Formula  Space group  System  Method  Remark  Result  lab value
Mn2FeTaO6  No. 146  temperature: 300  Boltzmann equation in r2SCAN  -  mean relative phonon linewidth at 300 K (r2SCAN) 2.8 %; Wigner coherence term as a fraction of the total lattice thermal conductivity at 300 K (r2SCAN, Boltzmann transport) 7.06 %  -
Th3P4-type trihafnium tetranitride  -  -  r2SCAN  -  crystal density 13.02 g cm⁻³; decomposition energy (negative if stable) 87 meV atom⁻¹; atomization energy per atom 7.25 eV/atom  density = 13.06 g/cm³ (cubic (c-Hf3N4))
Sr3(BO3)P (10-13) surface  No. 194  -  r2SCAN+rVV10  may be polar  surface energy 1.05 J/m2  -
Sc3SiSe2  No. 15  -  phonons alone in PBEsol, at 300 K  -  electronic mean free path ℓ at T = 300 K 10.3 nm  -
CuV5O12  No. 5  -  r2SCAN+U  -  calculated Kane energy at the minimum direct band gap 0.00 eV; calculated energy of the absorption threshold above the fundamental gap 0.27 eV; Δn(589 nm) 0.090; n(589 nm) 2.40  -
Hf5O2  No. 15  -  r2SCAN  -  crystal density 13.49 g cm⁻³; decomposition energy (negative if stable) 16 meV atom⁻¹; atomization energy per atom 7.07 eV/atom; electronic density of states at the Fermi level N(EF) 0.26 per eV per atom  -
BiTeBr (bismuth tellurium bromide)  No. 156  -  r2SCAN+D4  -  modulus of rigidity 12 GPa; modulus of elasticity 29 GPa  -
Ag2SnTeS2  No. 44  -  r2SCAN  -  crystal density 5.34 g cm⁻³; decomposition energy (negative if stable) 38 meV atom⁻¹; atomization energy per atom 3.12 eV/atom  -
Sb4Te2S  R-3m  -  r2SCAN+D4, with independent particles  -  extinction coefficient κ of the film at a wavelength of 193 nm 1.50; film RI at 193 nm 0.87  -
V5Ge3 (10-10) surface  No. 193  -  r2SCAN  -  surface energy 2.00 J/m2  -
ordered Hf0.5Zr0.5Mo  No. 225  -  r2SCAN  -  formation enthalpy 0.09 eV/atom  -
CaPdIn4  No. 63  -  r2SCAN with the coupling to phonons  -  γ (r2SCAN, with SOC correction if any) 6.02 mJ/(mol K²)  -
Y3C2  No. 164  -  anisotropic Eliashberg theory in r2SCAN  -  anisotropic Eliashberg Tc with the r2SCAN functional (incl. SOC correction, if any) 0.0 K  -
CdSnTeO6  No. 149  -  HSE06  -  calculated bandgap 3.31 eV  -
defect chalcopyrite zinc gallium telluride  -  -  HSE06  -  assured HSE06 electron DOS effective mass 0.41 mₑ  -
RbNa2Ca2Nb5O16  P4/mmm  -  HSE06  -  cell volume per atom 13.5 A^3/atom  -
V3Mo3Si2  R32  -  anisotropic Eliashberg theory in r2SCAN  -  anisotropic Eliashberg Tc with the r2SCAN functional (incl. SOC correction, if any) 0.2 K  -
Sc3Mg2Zr  No. 123  -  Meep, on r2SCAN  -  contrast for dense lines and spaces on the mask 92.7 %; mask ΔBF between two pitches 14.5 nm  -
Sc4SeS4  No. 12  -  r2SCAN  -  cell volume per atom 20.3 A^3/atom  -
β-distrontium silicate  -  -  an optimally tuned hybrid (PBE-based, with a spin-orbit correction)  -  excess of the minimum direct energy gap over Eg as predicted by the optimally tuned hybrid 0.03 eV  -
beta-stannous sulfide  No. 63  -  HSE06, on the structure from r2SCAN+rVV10  -  ion-clamped dielectric constant from the HSE06 hybrid functional 15.38  SnS (Pnma): electronic permittivity = 14 (single crystal, along c, 300 K, oscillator fit to polarised far-infrared reflectivity)
CuGePS (010) surface  No. 29  -  r2SCAN  -  surface energy 0.35 J/m2  -
Fe3Ag  No. 221  -  r2SCAN  -  formation enthalpy 0.33 eV/atom  -
ScInS3  No. 36  -  r2SCAN+rVV10  -  phononic thermal conductivity κph parallel to the crystallographic a axis at 300 K from the BTE at the r2SCAN level 8.29 W m-1 K-1; component of the lattice thermal conductivity tensor along b at 300 K (DFT-r2SCAN, BTE) 1.39 W m-1 K-1; phonon thermal conductivity along the c axis at 300 K from r2SCAN Boltzmann transport calculations 6.02 W m-1 K-1; Λ at κ_cum/κL = 0.5 (r2SCAN phonon BTE, 300 K) 60.8 nm; mean κ_lat at 300 K with no phonon–isotope scattering (r2SCAN phonon BTE) 5.25 W m-1 K-1; relative weight of four-phonon processes in the scattering of heat-conducting phonons at 300 K (r2SCAN Boltzmann transport) 10.9 %  -
δ-dinickel silicide  -  -  r2SCAN  -  incompressibility 215 GPa  bulk modulus = 147 GPa (orthorhombic Pbnm, x-ray diffraction)
La3Ge2Cl  Immm  (011) surface  r2SCAN  -  surface energy 0.74 J/m2  -
FeB2O4  No. 2  -  r2SCAN+U  -  largest atomic magnetic moment 3.48 μ_B; Js 0.00 T; energy change from FM to the most stable non-FM ordering -14 meV per magnetic atom  -
AgOCN  P21/m  -  BSE on r2SCAN  -  linear dichroism in C K-edge XAS 21.80 Mb; E_CBM − E_peak for the first C K-edge XANES peak (BSE) 3.1 eV  -
LaCuSb2  P4/nmm  -  anisotropic Eliashberg theory in r2SCAN  -  anisotropic Eliashberg Tc (r2SCAN) 2.0 K  superconducting temperature = 1 K (by resistivity, magnetisation and heat capacity, on a single crystal)
CaWO4  I41/a  -  Boltzmann equation in the hybrid HSE06  -  off-diagonal share of the phonon thermal conductivity at 300 K calculated with HSE06 14.64 %; max-to-min anisotropy ratio of the phonon thermal conductivity at 300 K from HSE06 BTE calculations 1.05; min. principal κL (300 K, BTE, HSE06) 2.30 W m-1 K-1; HSE06 average phonon linewidth-to-frequency ratio at 300 K 3.2 %; mean phonon thermal conductivity at 300 K from Boltzmann transport with the HSE06 hybrid functional 2.37 W m-1 K-1  thermal conductivity = 4.6 W/(m K) (single crystal)
ZnIn2SnO6  No. 146  -  full matrix elements in PBEsol, on HSE06's bands  -  full-matrix-element hole mobility 2.1 cm2/V·s  -
Sc6Mg2N (110) surface  No. 225  -  r2SCAN  -  surface energy 1.50 J/m2  -